Calculated properties

crystal	space group	case	method	remark	result	experimental value
RuIrNi2Al4	No. 166	-	r2SCAN	-	lattice constant a 4.150 Å; lattice constant c 20.34 Å	-
CoNi4Cu	No. 123	-	r2SCAN	-	transverse speed of sound in a polycrystal 3.105 km/s; elastic Debye temperature 469.8 K	-
Pd2AgSn2	No. 164	-	PET-OMat-S (machine-learned potential)	-	elastic constant C44 27.34 GPa; Poisson's ratio (Hill average) 0.381; longitudinal speed of sound in a polycrystal 3.691 km/s; transverse speed of sound in a polycrystal 1.620 km/s; elastic Debye temperature 199.4 K	-
MgSc4Al5	No. 123	-	PBEsol	-	density of states within about 0.2 eV of the Fermi level 0.573 states/eV per atom; shear modulus (Hill average) 41.90 GPa; Young's modulus (Hill average) 105.8 GPa; elastic constant C11 112.1 GPa; elastic constant C12 51.85 GPa; elastic constant C13 66.40 GPa	-
In3LaY2Ga3	Amm2	-	LDA	-	density of states within about 0.4 eV of the Fermi level 0.585 states/eV per atom	-
Bi3SbSe3	No. 11	As_Bi defect (next to 1 Sb and 5 Se), substituted fraction x = 1/12	LDA	doubtful: it includes the strain energy of another functional's geometry	substitution energy 0.80 eV	-
ThCr2Si2-type LaCo2Si2	No. 139	Ni_Co defect, substituted fraction x = 1/10	PBEsol	-	substitution energy 0.08 eV	-
Ag2Cu	No. 129	Pb_Ag defect (13-fold site), substituted fraction x = 1/16	PBEsol	-	substitution energy 0.47 eV	-
BaMg5Au2	Immm	Ca substituting for Mg (2-fold site), 1 in 20	r2SCAN	-	substitution energy 0.08 eV	-
La2Pd6Al	No. 164	-	SevenNet-l3i5 (machine-learned potential)	-	energy of formation -0.86 eV/atom	-
In5P3As2	C2	(100) surface, 18.8 Å film	PBEsol	-	theoretical smallest direct gap 0.699 eV	In5P3As2 (alloy, F-43m): band gap 0.93 eV (film, 4 K, photoluminescence)
Sr2Ag	-	(101) film, with a thickness of about 10 Å	PBEsol	-	lattice constant a 6.564 Å; lattice constant b 6.564 Å; mean distance to the nearest neighbour 3.131 Å; height between the outermost atoms 8.678 Å	-